Calculations on CoAg$_2$Cu (Pmm2, orthorhombic) (6 GPa) with PBEsol yield a volume of 13 Å³/atom. Calculations on MgCoO$_2$ (P3m1, trigonal) with PBEsol (remark: not the ground state) yield a density of 4.162 g/cm³, a mean distance to the nearest neighbour of 1.946 Å and a mean distance from the Co site to its 4 nearest neighbours of 1.952 Å. With PBE, we obtain for L10 FePd (P4/mmm) an elastic constant C12 of 66.97 GPa, an elastic constant C13 of 127.8 GPa, an elastic constant C33 of 252.5 GPa, an elastic constant C44 of 96.08 GPa and a largest spin moment on one atom of 2.963 μB. In the lab, FePd (P4/mmm) shows an ordered moment of 3.01 μB (for Fe, extrapolated from room temperature to 0 K, by neutron diffraction). Calculations on Pb$_2$TiTaO$_6$ (I4/m, tetragonal) with PBEsol yield a formation energy of -2.3 eV/atom. Calculations on ZrHf$_2$C$_2$Si (P3m1, trigonal) with PET-OMat-S (machine-learned potential) yield a volume of 15 Å³/atom. With rigid-ion Morse (force field), we obtain for MnZn$_5$O$_6$ (Cm, monoclinic) (remark: not the ground state) a shear modulus (Hill average) of 34.16 GPa, a Young's modulus (Hill average) of 94.60 GPa, a Poisson's ratio (Hill average) of 0.385, a longitudinal speed of sound in a polycrystal of 5.745 km/s, a transverse speed of sound in a polycrystal of 2.486 km/s and an elastic Debye temperature of 365.6 K. Calculations on hafnium(IV) silicate (Fmmm, orthorhombic) with PBEsol yield a formation energy of -2.9 eV/atom. Experiment gives HfSiO4 (hafnon (zircon structure), I41/amd) a formation enthalpy of -2050.6 kJ/mol (298 K, drop solution calorimetry). Calculations on BeCd2HgTe4 (Pm) with PBE yield a lattice constant a of 6.428 Å, a lattice constant b of 4.483 Å, a lattice constant c of 9.022 Å, a density of 6.035 g/cm³, a mean distance to the nearest neighbour of 2.663 Å and a β of the conventional cell of 90.01 °.